crystal  symmetry  system  method  remark  result  lab value
RuAl (ruthenium aluminide)  Pm$\bar{3}$m, No. 221  Zn diffusion via vacancies, on Al's site, paired with a vacancy of Al, rich limits set by the pure elements or spontaneous vacancies, ignoring other compounds  PBEsol on r²SCAN geometries  the same calculation in r2SCAN missed its lab check; a structure wasn't relaxed in its final electronic state; an upper bound; the vacancy wasn't relaxed in its final electronic state; diffusion in real samples may be far faster  activation energy of diffusion with equilibrium vacancies, Ru-rich 5.65 eV; activation energy of diffusion with equilibrium vacancies, Al-rich 6.91 eV  -
otherwise H-covered Si(001)-2×1, with one Ge atom in the nearest like top site that isn't bonded to the site  -  reaction Cl* + H* → HCl(g) (recombinative desorption) at neighbouring atoms of two dimers in one row (Si-Cl and Si-H), 2.36 nm² cell  HSE06-D3(BJ)//r²SCAN+rVV10 with a ωB97M-V cluster correction  r2SCAN+rVV10 missed its lab check on barriers; a lower path may exist; the saddle may be that of another motion  barrier height 3.24 eV; reverse barrier height with respect to the products in their adsorbed state 0.05 eV; overall barrier height, largest energy difference between any state and a later, higher one, counting desorption 3.24 eV  -
SF$_6$ adsorbed on hydroxylated hexagonal La$_2$O$_3$(0001) with 10.0 OH per nm²  -  coverage 0.83 per nm², intact  ωB97M-V//r²SCAN+rVV10  not checked against measurements; one of several forms of this termination; the surface is metastable, as it has a lower form; at best metastable, as a reacted form is lower in r2SCAN+rVV10  ΔE$_{ads}$ (negative means binding) -0.35 eV  -
one Ta atom on free-standing monolayer h-BN with a six-atom hole (one ring) whose 6 rim atoms each carry one H  -  -  RPBE on r²SCAN+rVV10 geometries  the same calculation in r2SCAN+rVV10 missed its lab check; a lower state that displaces an atom of the sheet isn't counted  −ΔE$_{ads}$ at the most stable site, relative to the free atom 0.98 eV; energy relative to an adatom on the pristine sheet at its deepest site -0.88 eV  -
CuAl  C2/m, No. 12  Cu vacancy (V$_{\mathrm{Cu}}$), the 2a Cu site, cell with β = 125°  PBEsol + dilute-defect thermodynamics  not checked against measurements  effective energy of formation of the defect at low temperature, stoichiometric crystal 0.69 eV  -
reaction CH$_3$C(CH$_3$)N* + O* → CH$_3$C(CH$_2$)N* + OH* on the Mo(110) surface  -  -  RPBE//rev-vdW-DF2  -  E$_a$ relative to separately adsorbed reactants 1.42 eV  -
Re$_3$B  Cmcm, No. 63  -  RPBE  the lattice has imaginary phonons at 295 K in one or more functionals  lattice parameter a 2.9165 Å; b 9.430 Å; lattice parameter c 7.3648 Å  a = 2.89, b = 9.313, c = 7.258 Å (diffraction, on the paper's own axes)
non-defect In-O bond near the interface of a-InGaZn$_4$O$_7$ covered by a-Al$_2$O$_3$  -  2.0 Å into the amorphous InGaZn4O7 from interface 2, total charge 0, reaction: among the atoms of In-O + HF, a step that breaks In-O, Zn-F, Zn-O, Zn-O, O-H and Al-O and forms In-F, Zn-O, Zn-O, Zn-F, O-Al, Al-O and O-H  HSE06  one path at one site in one model; not checked against measurements  initial-state energy relative to the isolated neutral site and gas-phase HF 0.11 eV; formation energy of the final state from the neutral site and gas-phase HF -0.55 eV  -
the gas-phase reaction TeH(SiH3) → Te + SiH4  -  -  CCSD(T)//PBE0-D3(BJ)  not checked against measurements; spin-orbit coupling is treated only roughly  298 K reaction enthalpy 150.5 kJ/mol  -
vacancy-compensated Zn-doped wurtzite Al$_{0.67}$Sc$_{0.33}$N (Zn on 18.8% of cation sites, vacancies on 6.25% of N sites)  -  stress-free, one quasi-random Al23Sc16Zn9N45 cell  r2SCAN  the same calculation in r2SCAN+rVV10 missed its lab check  k_t² 20.6 %  -
gas-phase dissociative ionization e⁻ + InMe(dmp) → In(dmp)⁺ + CH3 + 2 e⁻  -  dmp: 3-dimethylaminopropyl  ωB97M-V//ωB97X-D3(BJ)  not checked against measurements  E$_{th}$ (thermochemical, 0 K) 7.64 eV  -
gas-phase dissociative ionization e⁻ + ZnMe2(SMe2) → ZnMe2⁺ + Me2S + 2 e⁻  -  -  B2GP-PLYP-D3(BJ)//ωB97X-D3(BJ)  not checked against measurements  E$_{th}$ (thermochemical, 0 K) 9.15 eV  -
the gas-phase dissociation SiH(OH)3 → Si(OH)3 + H  -  -  r²SCAN-D4//ωB97X-D3(BJ)  not checked against measurements  BDE at 0 K 3.89 eV  -
amorphous SiO$_2$ surface with Si-CH$_3$ species at an areal density of 4.1 nm⁻²  -  C atom (in C2H5; bonded to 2 H and C, and to Si of the surface) of reacted AlEt3 (split into C4H10Al (on O) and C2H5 (on Si)), coverage 0.69 per nm²  HSE06 ΔSCF on r²SCAN+rVV10 geometries  its lab check passed, but had no case like this; one small patch, and a learned potential made the glass; other products may be lower  C 1s binding energy (referenced to the vacuum level of the adsorbate-free surface, calibrated to one measured line) 289.46 eV  -
amorphous TiO$_2$ film surface with an areal OH density of 4.1/nm²  -  tetrakis(dimethylamido)hafnium adsorbed on a full inhibitor layer of butanethiol (bound by BuSH + OH* → C4H9S* + H2O; 2.7 per nm²), less one molecule per cell,, 1.46 nm² cell  r²SCAN+rVV10  one patch of a glass that a learned potential made  shortest Hf–S distance between the molecule and an inhibitor (Hf in the molecule, S in the inhibitor) 2.71 Å; minimum interatomic distance between N of the adsorbed molecule and Ti of the substrate surface 2.13 Å; precursor Hf height relative to the top of the undisturbed layer (highest heavy atom) 0.6 Å; adsorbate net charge from Bader analysis 0.15 e  -
gaseous Hf(NHMe)(OMe)3⁻  -  doublet, anion of: trimethoxo(methylamido)hafnium  ωB97X-D3(BJ)  the ion is at best metastable  Hf partial atomic charge (Hirshfeld) 0.43 e; Hirshfeld charge on the methylamido ligand -0.31 e; min. Hirshfeld charge, single OCH3 ligand -0.40 e; maximum Hirshfeld charge among the OMe ligands -0.35 e; Hirshfeld atomic spin population of hafnium 0.73; Hirshfeld spin population on the methylamido ligand 0.03  -